Calculated properties

PBEsol0 gives CdZnSe2 in P-4m2 a calculated VBM–CBM gap of 2.42 eV. As measured, CdZnSe2 (alloy, F-43m) has a band gap of 2.1 eV (experimental value quoted from Adachi's 2009 compilation).